Within revPBE, rock-salt strontium monoselenide (uniaxial [001] strain of -2.4%) is found to have a calculated bandgap of 2.1 eV. In experiments on unstrained SrSe (Fm-3m), the band gap is 3.81 eV (single crystal, optical spectra).

Within PBEsol, Ge2Bi2Te5 (space group Cm) (-1% (100) biaxial strain) is found to have a strain energy of 1.982 meV/atom and a direction-averaged in-plane stress σ_ip (positive for tension) of -0.995 GPa.